First-principles data

We ran HISS+SOC on SrMgPdSi2 [I-4m2, tetragonal] and found that its DOS near EF (about ±0.2 eV) is 0.243 states/eV per atom.

As measured, K2AgSb (C2221) has a volume of 33.97 Å³/atom (diffraction). When K2AgSb [Cmcm] is calculated with r2SCAN+SOC, the volume per atom is 34.2 Å³ per atom.

We ran DFT (r2SCAN) on Ga3AsSb2 [P3m1, trigonal] and found that its Debye temperature derived from elastic moduli is 287.5 K.

When PdCu4Sb [F-43m] is calculated with DFT (r2SCAN), the computed Eg is 0.00 eV.

When Y2SiGeO7 [P2_1/m, monoclinic] is calculated with DFT (r2SCAN), the static dielectric constant κ is 9.6.

We ran hybrid DFT (HSE06) on CsBeCl3 [C2/m, monoclinic] and found that its computed Eg is 7.14 eV.

When LaAgSeTe [R-3m, rhombohedral] is calculated with SevenNet-l3i5 (machine-learned potential), the lowest zone-center optical phonon frequency (negative if imaginary) is 22.20 cm^-1.

When Rb2Ra2O3 [C2/m, monoclinic] is calculated with DFT (PBEsol), the computed Eg is 0.57 eV.